Calculated properties

- FeCo₆Si₃ in P2₁/m: DFT-r2SCAN volumetric mass density 7.67 g/cm^3, decomposition energy ΔE_d (compound minus competing phases) 75 meV/atom, cohesive energy (E_coh) 4.99 eV atom⁻¹, electronic density of states at the Fermi level N(E_F) 0.22 per eV per atom
- pyrite-type silicon(IV) oxide: r²SCAN0 volume 7.1 Å³/atom; vs experiment: SiO2 (P3221): volume = 12.56 Å³/atom (diffraction)